First-principles data

Calculations on Fe5B2Si (I4/mcm, No. 140) (-1.6% biaxial strain in the (001) plane) with GGA-PBE yield a (001) out-of-plane strain of 1.667 %. Calculations on ScNbO4 (P-4m2) with GGA-PBEsol yield a calculated smallest direct gap of 2.186 eV. When ScNbO4 (monoclinic wolframite-type, P2/c) is measured, the band gap is 4.8 eV (powder, UV-vis diffuse reflectance). Calculations on Ge2Si (I4/mmm, No. 139) with PET-OMAD-S (machine-learned potential) yield an energy relative to the Imm2 phase of 327.2 meV per atom. Calculations on InGa5As5Sb (P3m1, No. 156) (-2.4% biaxial strain in the (0001) plane) with LDA yield a strain energy of 13.92 meV per atom and a mean biaxial stress (tension positive) of -3.946 GPa.